Simulation summary

Formula; Space group; Case; measured; Theory; Volume [Å³/atom]
PbS; Amm2; +1% biaxial strain in the (001) plane; unstrained PbS (Fm-3m): volume = 26.06 Å³/atom (250 K, diffraction); HSE; 33.3
rhombohedral Ga2S2Te; R-3m; -2% (0001) biaxial strain; -; LDA; 20.1